[DFT (r2SCAN)] cubic Cs2NaAlF6 (space group Fm-3m), -2% biaxial strain in the (001) plane: lowest optical phonon at the zone centre (negative if imaginary) = 85.37 cm⁻¹
[PET-OMAD-S (machine-learned potential)] Sn7S3Se4 (space group R3m): volume = 25.1 Å³ per atom
[hybrid DFT (HSE06)] Cu2SiS3 (space group Cmc21), (001) biaxial strain, ε = -2%: calculated smallest direct gap = 2.564 eV, energy relative to the unstrained cell = 7.227 meV/atom, mean in-plane stress, positive in tension = -3.328 GPa [experimental value: unstrained Cu2SiS3 (Cc): band gap = 2.56 eV (powder)]
[DFT (r2SCAN)] Y2SbSe (space group C2/m): volume = 27.1 Å³ per atom
[DFT (LDA)] WRuNi2 (space group P4/mmm): volume = 12.0 Å³ per atom
[sX-LDA] CaIn2PbBr6 (space group R3), +1.5% uniaxial strain along [0001]: calculated smallest direct gap = 3.460 eV
[hybrid DFT (HSE06)] Rb2K2BeAsP (space group R3m): density = 2.421 g/cm³, mean distance to the nearest neighbour = 2.839 Å, lattice constant a = 5.713 Å, lattice constant c = 26.50 Å, mean distance from As to its nearest neighbour = 2.081 Å, mean distance from P to its nearest neighbour = 1.979 Å
[MS2] LISe (space group I41/amd) (remark: doubtful: it includes the strain energy of another functional's geometry): energy of formation = -0.83 eV per atom
[PET-OMat-S (machine-learned potential)] Ta3Nb2 (space group R-3m): energy of formation = 0.00 eV per atom
[DFT (r2SCAN)] Y3SbTe2 (space group P-3m1), on the lattice of In3SbTe2: resistivity times mean free path, ρλ (along c) = 16.64 10⁻¹⁶ Ω m²
[DFT (PBEsol)] TiZrSb (space group I4mm): elastic constant C13 = 76.99 GPa, elastic constant C33 = 218.2 GPa, elastic constant C44 = 71.39 GPa, Drude plasma energy (mean over directions) = 3.224 eV, Drude plasma energy (in the basal plane) = 2.757 eV, Drude plasma energy (along c) = 3.998 eV
[hybrid DFT (HSE06)] RuPtAl2 (space group Pmmm): energy of formation = -1.13 eV per atom
[SevenNet-0 (machine-learned potential)] strontium dialuminate (space group C2/c), -2% uniaxial deformation along [010]: energy relative to the unstrained cell = 2.567 meV/atom, uniaxial stress, positive in tension = -3.007 GPa
[DFT (r2SCAN)] SrZnCdGeSi (space group C2): volume = 21.5 Å³ per atom
[DFT (PBEsol)] Zn2Cd2SSe2Te (space group P1): volume = 25.5 Å³ per atom
[DFT (r2SCAN)] Sc3TiAu4 (space group P4/mmm): density of states within about 0.2 eV of the Fermi level = 0.665 states/eV per atom, spin polarisation near the Fermi level = 7.06 %, largest spin moment on one atom = 1.059 μB